Computed values

−2%-strained Ga$_3$InSb$_4$ / VASP (HSE06, coarse mesh) / band-to-band radiative recombination coefficient B 1.08 10⁻¹⁰ cm³/s / log10 of the direct Auger recombination coefficient for holes -27.16 cm⁶/s / height of the lowest X or L conduction-band minimum 0.239 eV
TbNi4Si (space group Cmmm) / r2SCAN / formation enthalpy -0.6 eV per atom
sodium silver oxide NaAgO$_2$ (space group No. 12) / HSE06 / computed smallest direct gap 2.66 eV
AgSbF$_8$ (space group No. 2) / r2SCAN+rVV10 / computed electronic band gap 1.2 eV
cotunnite-type CaH2 (space group Pnma) / HSE06 / computed smallest direct gap 4.87 eV
Ba2HfSe4 (space group I4/mmm) / r2SCAN+rVV10 / ρ 5.93 g cm⁻³ / energy relative to competing phases 40 meV per atom / cohesive energy 5.18 eV per atom
lanthanum aluminum nitride LaAlN$_2$ (space group No. 122), (110)-oriented surface / r2SCAN+rVV10 / ionisation energy 3.4 eV
CaPdPtSi2 (space group I4mm) / r2SCAN / ρ 7.34 g cm⁻³ / energy relative to competing phases 136 meV per atom / cohesive energy 5.02 eV per atom / total density of states (TDOS) at E$_F$ 0.37 per eV per atom
intermetallic ZrNb$_4$AlSn$_2$ (space group No. 140) / PBE / formation enthalpy -0.3 eV per atom
actinium sulfide AcS (space group No. 225) / r2SCAN+rVV10 / formation enthalpy -2.3 eV per atom
BN: monolayer hexagonal BN with 2 O added, and 1 B and 2 N removed, structure 0eb589 / our DFT code (PBEsol) / energy relative to the initial configuration 2.58 eV
antiperovskite Ba3SnO (space group Pm-3m), (211) surface / PBE / vacuum work function 2.1 eV
cubic aluminum antimonide / r2SCAN+D4 / ρ 4.23 g cm⁻³ / energy relative to competing phases -242 meV per atom [experiment: density = 4.26 g/cm³ (cubic, 298 K)]
Ba-doped Al$_9$Ga$_{11}$In$_{16}$N$_{36}$ layer with a thickness of 30 nm / VASP (PBE+U) / trap energy E$_T$ − E$_V$ 1.109 eV / nonradiative electron capture barrier 0.203 eV / log₁₀ of the SRH-limited carrier lifetime -7.41 s
scandium monochloride (space group No. 166) / r2SCAN+rVV10 / volume 23 Å3/atom
Cs6LaSc(AsO4)4 (space group C2/m) / r2SCAN / band strength A of the most intense infrared absorption 2351 km/mol per formula unit / volume-normalized sum of all IR mode intensities 33.54 km/mol per Å³ / fraction of the total IR intensity in the strongest line 13 % / highest Γ-point phonon frequency without LO–TO splitting 887 cm⁻¹
Si defect model 28529f (atoms added: 1 O and 1 H, atoms removed: 1 Si, net charge: −1) / r2SCAN / energy relative to the initial configuration -2.54 eV
⅔ CN + ⅓ Sb on the Si face of 3C-SiC(111) at −2.5% strain / VASP (PBE) (remark: counted from the hydrogen-terminated face) / induced surface stress -6.05 N/m
NaVO2(OH)2 (space group P212121) / r2SCAN / magnetic moment per atom 0.0 μB/atom
LiAlSiO4 (space group Imma), (001) surface / r2SCAN / specific surface energy 1.4 J m⁻²
strontium tin selenide Sr$_3$Sn$_4$Se$_7$ (space group No. 1) / r2SCAN+rVV10 / formation enthalpy -1.3 eV per atom
intermetallic Ni$_2$RhZn$_2$ (space group No. 65) / r2SCAN / ρ 9.59 g cm⁻³ / energy relative to competing phases 54 meV per atom / cohesive energy 3.76 eV per atom / total density of states (TDOS) at E$_F$ 0.57 per eV per atom
intermetallic CsPt (space group No. 221) / PBE / formation enthalpy 0.8 eV per atom
silver nitrate (space group No. 167) / r2SCAN / ρ 4.31 g cm⁻³ / energy relative to competing phases 8 meV per atom / cohesive energy 3.53 eV per atom [experiment: AgNO3 (Pbca): density = 4.352 g/cm³ (given as specific gravity)]
BaSi$_4$O$_9$ (space group No. 188) / r2SCAN / volume 12 Å3/atom
Sr2MgMoO6 (space group I4/m) / HSE06 / computed smallest direct gap 3.58 eV [experiment: band gap = 2.7 eV (powder, diffuse reflectance)]
ZrAl3-type Pd3Tl (space group I4/mmm) / r2SCAN / computed electronic band gap 0.0 eV
La2LuYO6 (space group P21/c) / r2SCAN / computed electronic band gap 4.8 eV
YSrAsS (space group No. 160) / GW (G0W0@r2SCAN) / computed electronic band gap 1.5 eV
K7CuSc8Cl16F16 (space group Fmm2), (100) surface / r2SCAN / ionisation energy 4.7 eV
C11b CuHf$_2$, (001)-oriented surface, another cut / r2SCAN+rVV10 / vacuum work function 4.5 eV
Cu$_3$Br$_2$Cl (space group No. 44) / r2SCAN+rVV10 / formation enthalpy -0.4 eV per atom